Calculated properties

half-Heusler VCoGe was studied in PBEsol, where its Poisson's ratio (Voigt–Reuss–Hill average) equals 0.290, its isotropic aggregate VP equals 6.571 km s⁻¹, its aggregate shear-wave velocity VS equals 3.570 km s⁻¹ and its elastic Debye temperature θD equals 498.8 K. Within PBEsol, Hf3RuCN3 in Pm-3m is found to have a Poisson's ratio (Voigt–Reuss–Hill average) of 0.269, an isotropic aggregate VP of 6.169 km s⁻¹, an aggregate shear-wave velocity VS of 3.468 km s⁻¹ and an elastic Debye temperature θD of 512.8 K. In experiments on Pb (Fm-3m), the Poisson's ratio is 0.44 (fcc, 298 K), the longitudinal speed of sound is 2.16 km/s (polycrystal, 295 K), the transverse speed of sound is 690 m/s, or 0.69 km/s (298 K, rolled) and the Debye temperature is 88 K (approximate value). Within PBEsol, face-centered cubic Pb is found to have a Poisson's ratio (Voigt–Reuss–Hill average) of 0.381, an isotropic aggregate VP of 2.346 km s⁻¹, an aggregate shear-wave velocity VS of 1.030 km s⁻¹ and an elastic Debye temperature θD of 111.3 K. LaYPtGe in Amm2 was studied in PBEsol, where its Poisson's ratio (Voigt–Reuss–Hill average) equals 0.333, its isotropic aggregate VP equals 3.854 km s⁻¹, its aggregate shear-wave velocity VS equals 1.929 km s⁻¹ and its elastic Debye temperature θD equals 224.0 K. Within r²SCAN, cubic perovskite BaNbO3 (at a pressure of 5 GPa) is found to have a Poisson's ratio (Voigt–Reuss–Hill average) of 0.285, an isotropic aggregate VP of 7.093 km s⁻¹, an aggregate shear-wave velocity VS of 3.889 km s⁻¹ and an elastic Debye temperature θD of 543.1 K. TiMn7Ge4 in C2/m was studied in PBEsol, where its Poisson's ratio (Voigt–Reuss–Hill average) equals 0.371, its isotropic aggregate VP equals 5.330 km s⁻¹, its aggregate shear-wave velocity VS equals 2.412 km s⁻¹ and its elastic Debye temperature θD equals 349.7 K. TaNiCo4 in F-43m was studied in EAM (force field), where its Poisson's ratio (Voigt–Reuss–Hill average) equals 0.337, its isotropic aggregate VP equals 4.963 km s⁻¹, its aggregate shear-wave velocity VS equals 2.463 km s⁻¹ and its elastic Debye temperature θD equals 357.2 K. Within HSE06, Hf4CO3 in Pm-3m is found to have a Poisson's ratio (Voigt–Reuss–Hill average) of 0.337, an isotropic aggregate VP of 5.024 km s⁻¹, an aggregate shear-wave velocity VS of 2.493 km s⁻¹ and an elastic Debye temperature θD of 365.8 K. YZrIn4 in F-43m was studied in HSE06, where its Poisson's ratio (Voigt–Reuss–Hill average) equals 0.249, its isotropic aggregate VP equals 4.346 km s⁻¹, its aggregate shear-wave velocity VS equals 2.513 km s⁻¹ and its elastic Debye temperature θD equals 289.9 K. Within HSE06, Y3AlN in Pm-3m is found to have a Poisson's ratio (Voigt–Reuss–Hill average) of 0.189, an isotropic aggregate VP of 6.371 km s⁻¹, an aggregate shear-wave velocity VS of 3.943 km s⁻¹ and an elastic Debye temperature θD of 465.1 K. CaZn2P in Cm was studied in r²SCAN (remark: doubtful), where its Poisson's ratio (Voigt–Reuss–Hill average) equals 0.390, its isotropic aggregate VP equals 4.456 km s⁻¹, its aggregate shear-wave velocity VS equals 1.895 km s⁻¹ and its elastic Debye temperature θD equals 234.1 K. Within optPBE-vdW, Fr2MoAgI6 in Fm-3m is found to have a Poisson's ratio (Voigt–Reuss–Hill average) of 0.326, an isotropic aggregate VP of 2.394 km s⁻¹, an aggregate shear-wave velocity VS of 1.216 km s⁻¹ and an elastic Debye temperature θD of 117.3 K. Ti6PdAg in Pm-3 was studied in r²SCAN, where its Poisson's ratio (Voigt–Reuss–Hill average) equals 0.347, its isotropic aggregate VP equals 5.605 km s⁻¹, its aggregate shear-wave velocity VS equals 2.711 km s⁻¹ and its elastic Debye temperature θD equals 356.9 K. Within r²SCAN, MoAl in Fd-3m is found to have a Poisson's ratio (Voigt–Reuss–Hill average) of 0.351, an isotropic aggregate VP of 6.440 km s⁻¹, an aggregate shear-wave velocity VS of 3.088 km s⁻¹ and an elastic Debye temperature θD of 420.2 K. Within MACE-MPA-0+D3(BJ) (machine-learned potential), Sr2ZnSeO6 in Fm-3m is found to have a Poisson's ratio (Voigt–Reuss–Hill average) of 0.261, an isotropic aggregate VP of 6.458 km s⁻¹, an aggregate shear-wave velocity VS of 3.671 km s⁻¹ and an elastic Debye temperature θD of 531.9 K. Within PBEsol, BaSrScAsO6 in F-43m is found to have a Poisson's ratio (Voigt–Reuss–Hill average) of 0.234, an isotropic aggregate VP of 7.132 km s⁻¹, an aggregate shear-wave velocity VS of 4.202 km s⁻¹ and an elastic Debye temperature θD of 601.4 K. La2AgSi in Pmmm was studied in PBEsol, where its Poisson's ratio (Voigt–Reuss–Hill average) equals 0.338, its isotropic aggregate VP equals 3.647 km s⁻¹, its aggregate shear-wave velocity VS equals 1.803 km s⁻¹ and its elastic Debye temperature θD equals 205.8 K. Within PBEsol, Rh2CoNi in C2/m is found to have a Poisson's ratio (Voigt–Reuss–Hill average) of 0.272, an isotropic aggregate VP of 6.197 km s⁻¹, an aggregate shear-wave velocity VS of 3.469 km s⁻¹ and an elastic Debye temperature θD of 499.1 K. Within PBEsol, AgAlIn2 in Amm2 is found to have a Poisson's ratio (Voigt–Reuss–Hill average) of 0.386, an isotropic aggregate VP of 3.324 km s⁻¹, an aggregate shear-wave velocity VS of 1.430 km s⁻¹ and an elastic Debye temperature θD of 173.3 K. Li2CdSn in F-43m was studied in HSE06, where its Poisson's ratio (Voigt–Reuss–Hill average) equals 0.247. ScHfAl4 in F-43m was studied in vdW-DF-cx, where its Poisson's ratio (Voigt–Reuss–Hill average) equals 0.175, its isotropic aggregate VP equals 6.561 km s⁻¹, its aggregate shear-wave velocity VS equals 4.119 km s⁻¹ and its elastic Debye temperature θD equals 521.0 K. Cs3TeO4F in P-43m was studied in PBEsol, where its Poisson's ratio (Voigt–Reuss–Hill average) equals 0.329, its isotropic aggregate VP equals 2.843 km s⁻¹, its aggregate shear-wave velocity VS equals 1.435 km s⁻¹ and its elastic Debye temperature θD equals 162.5 K. La2InCuSi2 in P-6m2 was studied in PBEsol, where its Poisson's ratio (Voigt–Reuss–Hill average) equals 0.251, its isotropic aggregate VP equals 4.762 km s⁻¹, its aggregate shear-wave velocity VS equals 2.745 km s⁻¹ and its elastic Debye temperature θD equals 320.3 K. Sr2AgAs in Fm-3m was studied in BEEF-vdW, where its Poisson's ratio (Voigt–Reuss–Hill average) equals 0.228, its isotropic aggregate VP equals 3.541 km s⁻¹, its aggregate shear-wave velocity VS equals 2.102 km s⁻¹ and its elastic Debye temperature θD equals 224.8 K.